First-principles data

## Cl4OW (space group I4)
rev-vdW-DF2 results
volume: 23.4 Å3/atom
experiment: volume = 23.94 Å³/atom (diffraction)

## CaHPd (space group P213)
GGA-PBEsol results
volume: 14.8 Å3/atom